tetragonal Ca3F2Br4 (space group I4/mmm)
functional: PET-MAD-S 1.6 (machine-learned potential)
average volume per atom: 34 Å³/atom

HfTi3O8 (space group Immm), +1% uniaxial strain along [010]
functional: DFT (PBE)
average volume per atom: 11 Å³/atom

BaSrTi2O6 (space group Fm-3m), -4.5% biaxial strain in the (001) plane
functional: rigid-ion Morse (force field)
average volume per atom: 12 Å³/atom

Al2AsP (space group R3m)
functional: DFT (PBEsol)
average volume per atom: 22 Å³/atom

trigonal PdTe2 (space group P-3m1), -1% biaxial strain in the (0001) plane
functional: DFT (r2SCAN)
average volume per atom: 25 Å³/atom
observed: unstrained PdTe2 (P-3m1): volume = 23.90 Å³/atom (113 K, diffraction)

monoclinic TiSiO4 (space group C2)
functional: MACE-MPA-0 (machine-learned potential)
average volume per atom: 18 Å³/atom

cubic DyPtBi (space group F-43m), -1.5% biaxial strain in the (001) plane
functional: PET-OMat-S (machine-learned potential)
average volume per atom: 25 Å³/atom

Pb2GeSi5 (space group Cmm2)
functional: PET-OMat-S (machine-learned potential)
average volume per atom: 25 Å³/atom

trigonal TiNb2CN2 (space group P3m1)
functional: DFT (r2SCAN)
average volume per atom: 11 Å³/atom

rhombohedral BiSb3Te6 (space group R3m), +1% uniaxial strain along [1-100]
functional: SevenNet-l3i5+D3(BJ) (machine-learned potential)
average volume per atom: 32 Å³/atom

tetragonal Pb2TiSnO6 (space group P4/mmm)
functional: BLYP+U
average volume per atom: 14 Å³/atom

cubic NaNdZr2O6 (space group Fm-3m)
functional: MACE-MPA-0 (machine-learned potential)
average volume per atom: 14 Å³/atom

tetragonal LaCoPtSi2 (space group I-4m2)
functional: DFT (PBEsol)
average volume per atom: 17 Å³/atom

FeCoPt (space group Imm2)
functional: SevenNet-l3i5 (machine-learned potential)
remark: doubtful: it relaxed to a cell whose proportions differ from the given one's by over 8%
average volume per atom: 13 Å³/atom

trigonal Cd2ZnSeTe2 (space group P3m1)
functional: Stillinger-Weber (force field)
average volume per atom: 30 Å³/atom

rhombohedral MgZn2In2O6 (space group R3m), +2.4% biaxial strain in the (0001) plane
functional: DFT (PBEsol)
average volume per atom: 13 Å³/atom

tetragonal CdHgS2 (space group P-4m2)
functional: PBE+D3(BJ)
average volume per atom: 26 Å³/atom

monoclinic FeNiO2 (space group C2/m), +0.5% uniaxial strain along [010]
functional: RPBE
average volume per atom: 10 Å³/atom

orthorhombic Co3Cu4Al5 (space group Cmm2)
functional: EAM (force field)
average volume per atom: 14 Å³/atom

tetragonal MgAlSi (space group P4/nmm)
functional: rev-vdW-DF2
average volume per atom: 18 Å³/atom

hexagonal BaSrAu10 (space group P6/mmm), -0.8% uniaxial strain along [0001]
functional: DFT (PBEsol)
average volume per atom: 21 Å³/atom

tetragonal Cs2RbBr3 (space group I4/mmm)
functional: DFT (PBE)
average volume per atom: 48 Å³/atom

hexagonal MgSiN2 (space group P-6m2)
functional: DFT (PBE)
average volume per atom: 10 Å³/atom

orthorhombic Ni8As6BiSb (space group Fmm2), +1.5% uniaxial strain along [001]
functional: SevenNet-l3i5 (machine-learned potential)
average volume per atom: 16 Å³/atom